{"formula": "dimanganese silicate olivine", "xc": "PBE", "elastic modulus C33 [GPa]": 225, "elastic modulus C44 [GPa]": 37.0, "elastic modulus C66 [GPa]": 22.8}
{"formula": "metallic silver", "xc": "optB86b-vdW", "elastic modulus C33 [GPa]": 129, "elastic modulus C44 [GPa]": 48.1, "elastic modulus C66 [GPa]": 48.1, "measured": "C44 46.5 GPa (single crystal, 300 K)"}